DFT results

| formula | symmetry | system | functional | remark | calculated least direct gap [eV] | experiment |
|---|---|---|---|---|---|---|
| MnNb2O6 (manganese(II) niobate) | Pbcn | - | PBE | - | 1.58 | - |
| alpha-indium monochloride | P2_13 | structure relaxed with r2SCAN+rVV10 | TASK | - | 3.14 | - |
| spinel MnV2O4 | - | - | B3LYP | - | 2.85 | - |
| Pb2Nb2O3(SeO3)4 | C2/c | geometry: r2SCAN | DD-RSH-CAM with spin-orbit coupling | - | 4.94 | - |
| chalcopyrite CuGaS2 | I-42d | on the r2SCAN structure | DD-r²SCANH with spin-orbit coupling | - | 2.23 | band gap = 2.53 eV |
| aragonite calcium carbonate | - | - | HSEsol | - | 6.18 | - |
| Ba2B10O17 | P-1 | geometry: r2SCAN | HSE06 | it relaxed far from the starting structure | 7.72 | - |
| tetragonal magnesium difluoride | - | geometry: r2SCAN | DD-RSH-CAM | - | 14.24 | band gap = 12.4 eV (reflectance) |
| CaZn2P2 | P-3m1 | - | PBE | - | 1.00 | - |
| tetragonal silver indium disulfide | - | geometry: r2SCAN | HSE06 with spin-orbit coupling | - | 1.46 | band gap = 1.87 eV (chalcopyrite, direct) |
| CoNb2O6 (cobalt(II) niobate) | Pbcn | - | PBE+U | - | 2.81 | - |
| rock-salt LiBr | Fm-3m | - | revPBE | - | 4.88 | band gap = 7.95 eV (NaCl structure) |
| gamma-tungstia | - | - | BEEF-vdW | - | 1.69 | smallest direct gap = 3.5 eV (direct optical gap, photoelectrochemical) |
| tetragonal TlInSe2 | I4/mcm | - | PBE0 | - | 1.85 | smallest direct gap = 1.36 eV (TlSe type, single crystal, forbidden direct transition fit, optical absorption) |
| BaAg2SnS4 | I222 | - | LAK | - | 1.75 | - |
| orthorhombic perovskite terbium scandate | - | - | vdW-DF3-opt2 | 4f levels left out | 4.48 | TbScO3 (Pnma): optical gap = 5.61 eV (extrapolated as a direct edge, at an unstated temperature, by spectroscopic ellipsometry, on a film) |
| HgCl2 (corrosive sublimate) | Pnma | - | r²SCAN+rVV10 | - | 3.16 | band gap = 4.4 eV |
| CsSmCdSe3 | Cmcm | structure relaxed with r2SCAN+rVV10 | HSE06 | 4f levels left out | 3.04 | band gap = 2.45 eV (single crystal, (001) face) |
| NbI5 | P-1 | on the r2SCAN+rVV10 structure | an optimally tuned hybrid with spin-orbit coupling | - | 1.40 | - |
| Na2CdGe2Se6 | Cc | structure relaxed with r2SCAN+rVV10 | G0W0@HSE06 | - | 3.19 | - |
| Cu3PS4 | Pmn21 | on the r2SCAN structure | PBEsol-1/2 | - | 1.81 | - |
| garnet-type Co3Al2Si3O12 | - | - | r²SCANh | - | 4.10 | - |
| ZnS2 (zinc disulfide) | Pa-3 | - | B3LYP | - | 3.12 | - |
| Al2W3O12 (aluminium tungstate) | Pbcn | - | HSE06, corrected for spin-orbit coupling | - | 6.19 | - |
| cubic silver orthomolybdate | - | geometry: r2SCAN | DD-RSH-CAM with spin-orbit coupling | - | 4.62 | optical gap = 3.38 eV (the highest of five samples, the lowest being 3.30 eV, at an unstated temperature, by diffuse reflectance, on a powder) |
| HoNiSb | F-43m | on the r2SCAN structure | B3LYP | 4f levels left out | 1.92 | - |
| cubic cesium hexabromostannate(IV) | - | structure relaxed with r2SCAN+rVV10 | evGW0 | - | 3.87 | - |
| zircon-type terbium(III) phosphate | - | - | AM05 | 4f levels left out | 6.11 | - |
| B3 beryllium monosulfide | - | geometry: r2SCAN | B3LYP | - | 7.26 | - |
| rock-salt CaSe | Fm-3m | - | PBE | - | 3.00 | smallest direct gap = 4.9 eV |
| yellow-phase caesium tin iodide | - | - | r²SCAN+rVV10 | - | 2.37 | - |
| β-gallium sesquioxide | C2/m | - | r2SCAN | - | 3.05 | smallest direct gap = 4.9 eV (β, ARPES) |